At the LAK level, GeSiO$_4$(1 0 0) (#4) (4.4 Å thin film) shows a calculated band gap of 5.07 eV.
At the PBE level, the (100) surface of Ge4Si (C2/m) (11.4 Å film, hydrogen-capped) (remark: doubtful: the cell's symmetry or starting geometry may have kept it from a lower structure) shows a calculated band gap of 1.03 eV. In the lab, bulk Ge0.8Si0.2 (alloy, Fd-3m) shows a band gap of 0.86 eV (single crystal).
According to LDA, TaNbRu$_2$(1 1 0) (#123) (6.4 Å thin film) has a calculated band gap of 0.00 eV.
According to revPBE, a slab cut parallel to the (010) plane of BaScGeSi (film thickness ~8 Å, plane indexed on the ordered lattice) has a calculated band gap of 0.00 eV.
At the PBE+U level, Cu3AgSO (R3m) (remark: doubtful: it relaxed to a cell whose proportions differ from the given one's by over 8%) shows a calculated band gap of 0.90 eV.
According to PBE+D3(BJ), a two-dimensional crystal of MoSeTe (#164) (3L) has a calculated band gap of 0.43 eV.
According to LDA, a slab cut parallel to the (100) plane of AgIn (thickness t ≈ 7 Å (ordered-cell indices), Al substitution at the outermost In sites) has a calculated band gap of 0.00 eV.
At the rev-vdW-DF2 level, W3MoS5TeSe2 (Pm) shows a calculated band gap of 0.82 eV.
According to PBEsol, zinc-blende cadmium telluride(1 1 0) (9.1 Å thin film) has a calculated band gap of 1.41 eV. In experiments on bulk CdTe (sphalerite, F-43m), the band gap is 1.5 eV (at Γ).
According to HSE06@PBE, tetragonal γ-lithium aluminum oxide(0 0 1) (4.7 Å thin film) has a calculated band gap of 5.12 eV.
According to LDA, rock-salt magnesium oxide has a calculated band gap of 4.70 eV. Experiment gives it a band gap of 7.8 eV.
At the r2SCAN level, the (100) surface of ZrTiSi2 (Pmn21) (5.6 Å film) shows a calculated band gap of 0.00 eV.
According to PBE0@PBE, MgZnO$_2$ (#8) has a calculated band gap of 4.44 eV. In the lab, Mg0.5Zn0.5O (alloy) shows a band gap of 4.5 eV (film).
According to LDA, a (111) film of Co (about 10 Å thick, with Pd for the outermost Co) has a calculated band gap of 0.00 eV.
According to r2SCAN, baddeleyite titanium dioxide has a calculated band gap of 2.66 eV. Measurements on TiO2 (anatase, I41/amd) find a band gap of 3.2 eV.
At the PBEsol level, AlIn$_3$P$_2$AsSb (#25) shows a calculated band gap of 0.29 eV.
According to HSE06@PBE, ZnCdSe$_2$(11-20) (#160) (6.2 Å thin film) has a calculated band gap of 2.54 eV. When bulk ZnCdSe2 (alloy, F-43m) is measured, the band gap is 2.1 eV (experimental value quoted from Adachi's 2009 compilation).
At the PBE level, the (10-10) surface of HfZr2N3 (P-3m1) (11.1 Å film) shows a calculated band gap of 0.00 eV.
At the r2SCAN+rVV10 level, a two-dimensional crystal of WMoO$_6$ (#31) (2L) shows a calculated band gap of 1.47 eV.
At the PBE0@PBE level, the (0 1 0) surface plane of Na$_2$Te (sodium telluride) (#62) (9.6 Å thin film) shows a calculated band gap of 3.02 eV.
At the PBEsol level, GeSi$_3$ (#12) shows a calculated band gap of 0.40 eV.
According to HSE06@PBE, rhombohedral lithium niobate(11-20) (#161) (7.7 Å thin film) has a calculated band gap of 4.81 eV. Experimentally, bulk LiNbO3 (R3c) has a band gap of 4.0 eV (approximate value).
According to MS2, WMoIrCo$_5$ (#38) has a calculated band gap of 0.00 eV.
According to PBEsol, BiSbSe$_3$(1 0 0) (#62) (11.6 Å thin film) has a calculated band gap of 0.90 eV.
At the r2SCAN+SOC level, TaWSi$_4$(0 1 0) (#65) (11.9 Å thin film) shows a calculated band gap of 0.00 eV.
At the HSE06@PBE level, the (1 1 0) surface plane of stishovite (silica) (#136) (6.0 Å thin film) shows a calculated band gap of 6.07 eV. As measured, bulk SiO2 (P42/mnm) has an optical gap of 8.75 eV (single crystal, 290 K, optical absorption threshold).
According to optB86b-vdW, Ge$_3$Si$_3$N$_8$ (#174) has a calculated band gap of 3.09 eV.
According to PBEsol, the (110) surface of rock-salt ZnO (Fm-3m) (7.7 Å film) has a calculated band gap of 0.00 eV. Experimentally, bulk ZnO (adamantine, P63mc) has a band gap of 3.3 eV (300 K).
At the PBE level, CoPdGeSi (#99) shows a calculated band gap of 0.00 eV.
According to HSE06, matteuccite (NaH$_3$SO$_5$) has a calculated band gap of 7.48 eV.
At the PBE0@PBE level, a sheet of Na2ReI6 (R-3) (2 layers) shows a calculated band gap of 3.00 eV.
According to LDA, MgCdZn$_2$O$_4$ (#38) has a calculated band gap of 0.78 eV.